Computed values

r²SCAN+rVV10 predicts that C3 Cu2 S3 [#2] has a density of 3.75 g/cm³, an energy above competing phases of 182 meV/atom, a cohesive energy of 5.05 eV/atom and a states at Fermi level of 0.14 per eV per atom.
r²SCAN gives HoCoNi [Imma] (remark: 4f moments left out) a magnetic moment of 0.0 μB/atom.
r²SCAN+rVV10 predicts that the ruthenium technetium oxide Ru11TcO48 [#1] has a density of 3.81 g/cm³, an energy above competing phases of 108 meV/atom and a cohesive energy of 4.32 eV/atom.
r²SCAN+rVV10 predicts that a (10-14) slab of cesium thallium oxide CsTlO2 [#166] (against: GaAs) has a semilocal ionisation energy of 3.98 eV and a semilocal electron affinity of 2.56 eV.
r²SCAN predicts that a Hg27 O1 S26(100) slab [#216] has a surface energy of 0.4 J/m2.
r²SCAN predicts that the calcium lead molybdenum oxide Ca7PbMo8O32 [#82] has a volume of 13 Å³/atom.
r²SCAN predicts that ZrNb [P4/nmm] has a magnetic moment of 0.0 μB/atom.
r²SCAN predicts that a (110) slab of cobalt germanide CoGe [#221] has an adsorption energy of O by r2SCAN of 0.30 eV, an adsorption energy of N by r2SCAN of 0.57 eV and an adsorption energy of N less that of O by r2SCAN of 0.271 eV.
r²SCAN gives the titanium nitride Ti3N2 [#167] (remark: −2.13 eV on another face) an adsorption energy of CO by r2SCAN of -4.052 eV.
r²SCAN predicts that beta-Al2TiO5 has a shear modulus of 105 GPa and a Young's modulus of 268 GPa. In the lab, it shows a Young's modulus of 18 GPa (300 to 1260 K, mean over range, likely microcracked ceramic).
HSE06, as a correction to r²SCAN gives a scheelite-type BaWO4(001) slab an electron affinity by HSE06 of 1.70 eV and an ionisation energy by HSE06 of 8.13 eV.
r²SCAN+rVV10 predicts that SrPdF4 [I4/mcm] has a magnetic moment of 0.0 μB/atom.
the study of adsorption in BEEF-vdW (on RPBE's structures) gives the (0001) surface of 1T-TiTe2 [P-3m1] a spread of the adsorption energy of H over BEEF-vdW's ensemble of 0.07 eV.
r²SCAN, harmonic predicts that LiInS2 [Pna21] has a lowest optical phonon at Γ (negative if imaginary) by r2SCAN of 56 cm⁻¹, a highest phonon at Γ without the LO shift by r2SCAN of 380 cm⁻¹, a lowest phonon among the waves that double the cell (negative if imaginary) by r2SCAN of 43 cm⁻¹, a most imaginary phonon (negative, or 0 if there is none) by r2SCAN of 0 cm⁻¹, a top of the phonon spectrum by r2SCAN of 410 cm⁻¹ and a mean phonon frequency by r2SCAN of 231 cm⁻¹. When it is measured, the highest zone-centre phonon is 400 cm⁻¹ (at room temperature, by infrared reflectivity, on a single crystal).
r²SCAN+U ΔSCF, scaled to measurement gives LaCuOSe [P4/nmm] an estimated energy of Ce³⁺'s lowest 4f-5d absorption of 2.79 eV.
r²SCAN predicts that a (041) slab of vanadium rhodium germanide V2Rh5Ge [#55] has a surface energy of 2.0 J/m2.
r²SCAN gives the zinc titanium niobium oxide ZnTiNb2O8 [#15] a magnetic moment of 0.0 μB/atom.
r²SCAN+rVV10 predicts that a Cd1 Ge1 In2 N4(001) slab [#121] (remark: may be polar) has a surface energy of 2.0 J/m2.
r²SCAN+U predicts that the zinc molybdenum oxide ZnMo8O10 [#9] has a largest atomic moment of 1.65 μB, a magnetisation of 0.19 T and a lead of parallel spins over the best other order of -265 meV per magnetic atom.
r²SCAN predicts that a fcc Ir(111) slab has an adsorption energy of whole CO2 in r2SCAN of -0.10 eV.
r²SCAN+rVV10 predicts that Li2BaMg2Ge2 [R-3m] has a volume of 23 Å³/atom. In the lab, it shows a volume of 22.88 Å³/atom (298 K, diffraction).
r²SCAN predicts that intermetallic SrNi2Al9 [#191] has a mean energy of a set of vacancies of 0.64 eV.
r²SCAN gives the (110) surface of Mn2Co3Al [Cmmm] a work function of 4.3 eV.
r²SCAN predicts that the thulium iron silicide TmFe4Si2 [#58] has a bulk modulus of 142 GPa.